Simulation summary

compound  space group  case  experimental value  method  remark  result
K5NBr2  P4/mmm  at 2 GPa  -  PBE+D3  -  computed band gap E_g 0.0 eV
Ag2AlGaSe4  Aem2  -  -  SevenNet-l3i5 (machine-learned potential)  -  E_f -0.5 eV/atom
cubic SrVO3  Pm-3m  no spin  SrVO3 (Pm-3m): volume = 11.35 Å³/atom (diffraction)  LAK  -  atomic volume 12 A^3/atom
D03 Fe3Ga  -  no spin  Fe3Ga (Pm-3m): volume = 12.45 Å³/atom (diffraction)  PBEsol  -  atomic volume 11 A^3/atom
HfSTe  -  nanosheet, +1% biaxial strain in its plane  -  PBE  -  energy relative to the unstrained structure 1.636 meV/atom; average in-plane stress (tensile positive) 0.662 N/m
CdHgS2  P-4m2  -  -  PET-OMat-S (machine-learned potential)  -  K_0 51 GPa
ordered Zr0.25Ti0.75O2  P2/m  -1.5% biaxial strain in the (100) plane  -  GFN1-xTB (tight binding)  -  harmonic mean of the directional hole effective masses 1.041 m_e; energy relative to the unstrained structure 3.291 meV/atom; mean in-plane stress σ_∥ (positive = tensile) -3.530 GPa
YScO3  R3c  -  -  HSE06  -  computed direct band gap 6.323 eV
WTaSe4  P-3m1  -  -  rVV10  without LO-TO splitting  highest optical phonon frequency at Γ 279 cm⁻¹
ZrNbSi2  Immm  -  -  PET-OMat-S (machine-learned potential)  -  lowest zone-centre optic mode frequency (negative when imaginary) 63.41 cm⁻¹
Hf4Fe7Ge6  Im-3m  -  -  PBE  -  unit-cell parameter a 7.876 angstrom
Bi2O2Te  R3m  -  -  rev-vdW-DF2  -  unit-cell parameter a 3.852 angstrom; unit-cell edge length c 25.16 angstrom; mass per unit volume 8.898 g/cc; average nearest-neighbor distance 2.574 angstrom; minimum first-shell distance around Te 2.978 angstrom; longest Te–X distance (X = first-shell neighbor) 2.978 angstrom
LaYO3  P21/m  -  -  PBEsol  without LO-TO splitting  highest optical phonon frequency at Γ 543 cm⁻¹
Ag2Se  I4/mmm  -1% biaxial strain in the (001) plane  unstrained Ag2Se (P212121): volume = 19.80 Å³/atom (diffraction)  PET-OMat-S (machine-learned potential)  -  atomic volume 22 A^3/atom
PbHgTe2  R-3m  -  -  PET-OMat-S (machine-learned potential)  -  E_f -0.2 eV/atom
ScY2AlN4  Cmmm  -  -  r2SCAN  -  atomic volume 13 A^3/atom